## YScTe₃ (P2₁/m)
HISS+SOC results
calculated smallest valence-to-conduction band gap at the same k-point: 1.167 eV
hole eff. mass (directional harmonic avg.): 0.292 m₀

## TiNb2Mn3 (P4/mmm), (110) surface, 8.5 Å film
DFT-r2SCAN results
remark: doubtful: it includes the strain energy of another functional's geometry
surface energy σ: 2.32 J/m^2

## MgZn₃Si₂O₈ (Imm2), point defect Au_{Mg}, 1 out of 4
DFT-r2SCAN results
substitution energy E_sub: 7.81 eV

## tantalum digermanide (P3₂12), point defect Si_{Ge}, 1 out of 18
DFT-r2SCAN results
length of lattice vector a: 4.961 Å
c-axis length: 6.734 Å
mean dopant–neighbour distance over the 10 closest atoms: 2.757 Å
relative change in volume per atom: -0.573 %

## FeCoPt₂ (Pmmm)
PET-OMat-S (machine-learned potential) results
formation energy per atom: -0.17 eV atom⁻¹

## HfTi₃Cr₃N₇ (R3m), point defect Pb_{Ti} (site 1 of 3), dopant: Pb, 16.7%
DFT-r2SCAN results
electronic density of states near the Fermi level (within about 0.4 eV): 0.256 states/eV per atom
spin polarization near EF: -27.99 %
total spin magnetic moment of the cell: 12.79 μB
largest local magnetic moment (spin contribution): 2.753 μB

## VCdI₄, neutral vanadium-on-iodine antisite defect (next to 1 Cd and 2 V) in a sheet, 36 atoms/cell
DFT-PBEsol results
remark: doubtful
VBM depth below vacuum: 4.48 eV

## tungsten (Pm3̄n), point defect Hf_{W} (12-fold site), 1 out of 32
vdW-DF-cx results
electronic density of states near the Fermi level (within about 0.4 eV): 0.480 states/eV per atom

## Ba₂Ru₃O₁₀ (C2/m)
DFT-r2SCAN results
mean Ba–neighbor distance (9 nearest neighbors): 2.823 Å

## BaRh₂Zn (R3̄m)
DFT-PBEsol results
B0: 80 GPa

## CaLaRh₂ (P4/mmm)
DFT (LDA) results
electronic density of states near the Fermi level (within about 0.4 eV): 0.450 states/eV per atom

## CuAuAgIn₂ (P3m1)
DFT-PBEsol results
volume: 19.1 Å^3/atom

## Nb₄VN₅ (P6̄m2), neutral point defect Vac_{V}, 40 atoms/cell
DFT-HSE06 results
electronic density of states near the Fermi level (within about 0.4 eV): 0.169 states/eV per atom
spin polarization near EF: 7.83 %
total spin magnetic moment of the cell: 2.032 μB
largest local magnetic moment (spin contribution): 0.751 μB

## KSn2I5 (Fmmm), Pb substituting for Sn, 1 in 8
DFT-HSE06 results
remark: doubtful: the cells may differ in a second way, such as a distortion that only some of them made, so their differences needn't come from the stated change
calculated maximum bandgap in the neighbourhood of the Fermi energy: 2.307 eV
calculated energy of the lowest unoccupied state relative to the highest occupied state: 2.307 eV

## Nb₃Au₂ (I4/mmm), point defect W_{Nb} (next to 2 Au and 12 Nb), dopant: W, 16.7%
LAK results
electronic density of states near the Fermi level (within about 0.4 eV): 0.590 states/eV per atom

## Sc₂Ni₆B (Fm3̄m), point defect C_{B}, 1 out of 4
r2SCAN+SOC results
remark: doubtful: it includes the strain energy of another functional's geometry
substitution energy E_sub: 1.05 eV

## In₂TiZnN (P4/mmm)
DFT-PBEsol results
electronic density of states near the Fermi level (within about 0.4 eV): 0.711 states/eV per atom

## stishovite (SiO2) (P42/mnm), (101) surface, 9.0 Å film
DFT (LDA) results
calculated energy gap: 3.09 eV
measured: bulk SiO2 (P42/mnm): optical gap = 8.75 eV (single crystal, 290 K, optical absorption threshold)

## Ca₈Cu₃Ni (Pm)
BEEF-vdW results
remark: doubtful: it includes the strain energy of another functional's geometry
formation energy per atom: -0.12 eV atom⁻¹

## HfTiMoNi (P4mm), (110) surface, 11.2 Å film
DFT-HSE06 results
workfunction: 4.10 eV

## TiPtSi₂ (100) (Pmn2₁), 4.0 Å thick film
DFT-HSE06 results
electronic density of states near the Fermi level (within about 0.2 eV): 0.402 states/eV per atom

## Y₅Zn (P4/mmm)
PET-OMAD-S (machine-learned potential) results
volume: 27.9 Å^3/atom

## alpha-tungsten carbide, point defect In_{W}, 1 out of 18
vdW-DF-cx results
electronic density of states near the Fermi level (within about 0.4 eV): 0.239 states/eV per atom

## Pb₈S₂Te₅Se (P2/m)
DFT-PBEsol results
formation energy per atom: -0.42 eV atom⁻¹

## rock-salt silver bromide (Fm3̄m), neutral point defect V_{Br}, 32-atom host supercell, Br-rich regime
AM05 results
remark: doubtful: the cell isn't fully relaxed
E_f: 1.23 eV

## Mg₃VRh₄ (110) (P4/mmm), 6.5 Å thick film
DFT-HSE06 results
electronic density of states near the Fermi level (within about 0.2 eV): 0.402 states/eV per atom
spin polarization near EF: -11.18 %
largest local magnetic moment (spin contribution): 2.007 μB

## Au₄CuGa (010) (Cmmm), 10.9 Å thick film
DFT-HSE06 results
calculated energy gap: 0.00 eV

## BaMgSe₂O₈ (R3̄)
DFT-r2SCAN results
calculated energy gap: 4.48 eV

## Sc₂SiSe (112̄0) (R3̄m), 5.7 Å thick film
vdW-DF2 results
workfunction: 3.88 eV

## ScHf₃N₂ (P3̄m1), neutral point defect V_{N} (next to 4 Hf and 2 Sc), 36 atoms/cell
r2SCAN+D3(BJ) results
electronic density of states near the Fermi level (within about 0.4 eV): 0.638 states/eV per atom

## eta-AuSn₄ (010) (Ccce), 11.8 Å thick film
DFT-r2SCAN results
surface energy σ: 0.42 J/m^2

## Fe15Co (Pm-3m)
DFT-r2SCAN results
length of lattice vector a: 5.725 Å